Calculated properties

| formula | symmetry | case | functional | remark | result | measured |
|---|---|---|---|---|---|---|
| InB2As2Sb | Imm2 | - | PET-OMAD-S (machine-learned potential) | - | bulk modulus B 89 GPa | - |
| NaRbSeO4 | I-4 | - | PBEsol | - | enthalpy of formation -1.41 eV per atom | - |
| MgMo2O4 | Fd-3m | under 12 GPa | HSE06 | - | mean atomic volume 10.4 Å³/atom | - |
| GaAl2N3 | P-3m1 | +1% [11-20] uniaxial strain | MACE-MPA-0 (machine-learned potential) | - | strain energy per atom 1.055 meV atom⁻¹; σ (uniaxial, tension positive) 3.792 GPa | - |
| Mg2ZrO4 | Imma | - | PET-OMAD-S (machine-learned potential) | - | minimum optical phonon frequency ω_min at the Γ point (imaginary modes negative) 90.29 cm⁻¹; average κ_L at 300 K 13.15 W m⁻¹ K⁻¹; isotopically pure lattice thermal conductivity κ_pure at 300 K, averaged over x, y and z 13.49 W m⁻¹ K⁻¹ | - |
| SrCaIr2Fe2Si4 | C222 | - | HSE06 | - | enthalpy of formation -0.45 eV per atom | - |
| Cr7Ge | Pm-3 | - | BEEF-vdW | - | electronic DOS in a window of about ±0.2 eV centered on the Fermi energy 0.956 states/eV per atom | - |
| Ni4LiCu | P2/m | - | HSE06 | doubtful | mean atomic volume 11.5 Å³/atom | - |
| BeZnSe2 | R3m | +3% [0001] uniaxial strain | HSE06 | - | computed smallest direct gap 3.128 eV | - |
| Cu2ThBr6 | P-31m | - | r²SCAN+D3(BJ) | - | calculated density 5.597 g/cm^3; mean nearest-neighbor separation 2.705 angstrom; lattice parameter along the a axis 6.680 angstrom; c-axis lattice parameter 6.438 angstrom; average Cu-site bond length (6 nearest neighbors) 2.688 angstrom | - |
| tetragonal YOF | P4/nmm | - | SevenNet-l3i5 (machine-learned potential) | - | enthalpy of formation -3.86 eV per atom | YOF (R-3m): formation enthalpy = -1235 kJ/mol (powder, 298 K, oxide melt drop solution calorimetry) |
| In5N2P2As | R3m | under biaxial strain of +0.8% in the (0001) plane | PBEsol | - | mean atomic volume 21.9 Å³/atom | - |
| Al4BNSb4 | R3m | - | PET-OMat-S (machine-learned potential) | - | minimum optical phonon frequency ω_min at the Γ point (imaginary modes negative) -86.83 cm⁻¹ | - |
| HfZrTiS2Se4 | Cm | - | HSE06+D3(BJ) | doubtful: it includes the strain energy of another functional's geometry | alloy formation enthalpy from the C2/m parent compounds Hf2TiS2Se4 and Zr2TiS2Se4 0.187 meV atom⁻¹ | - |
| AlSiS3 | P-31m | on the lattice of InSiS3 | rVV10 | - | minimum optical phonon frequency ω_min at the Γ point (imaginary modes negative) 116.0 cm⁻¹ | - |
| Ga3AlN2P2 | R3m | - | r2SCAN | - | minimum optical phonon frequency ω_min at the Γ point (imaginary modes negative) 72.09 cm⁻¹ | - |
| Pb3SnSe3Te | R3m | -1% biaxial strain in the (0001) plane | HSE06 | - | computed smallest direct gap 0.682 eV | - |
| B2CTe | I-42d | - | MACE-MPA-0 (machine-learned potential) | - | minimum optical phonon frequency ω_min at the Γ point (imaginary modes negative) 172.8 cm⁻¹ | - |
| BaSrAuGe | R3m | - | PBEsol | - | intrinsic resistivity at 300 K 129.8 μΩ·cm | - |
| VRh | P2/m | under biaxial strain of -1% in the (001) plane | HSE06 | - | computed band-gap energy 0.00 eV | - |
| MgNb2Ni3 | P4/mmm | under biaxial strain of +0.8% in the (001) plane | PET-OMAD-S (machine-learned potential) | - | minimum optical phonon frequency ω_min at the Γ point (imaginary modes negative) 87.04 cm⁻¹ | - |
| Au2Mg3 | R-3m | - | r2SCAN | - | calculated density 7.762 g/cm^3; mean nearest-neighbor separation 2.771 angstrom; lattice parameter along the a axis 3.271 angstrom; c-axis lattice parameter 32.34 angstrom; average Mg-site bond length (12 nearest neighbors) 3.101 angstrom | - |
| YSc3C2Se2 | P3m1 | - | SevenNet-0 (machine-learned potential) | - | enthalpy of formation -1.22 eV per atom | - |
| Ni5Ag | P4/mmm | - | EAM (force field) | - | C44 69.04 GPa; polycrystalline Poisson's ratio ν (Hill average) 0.324; speed of sound (longitudinal, polycrystalline) 4.705 km/s; transverse acoustic velocity v_T in polycrystalline form 2.403 km/s; θ_D^el 348.9 K | - |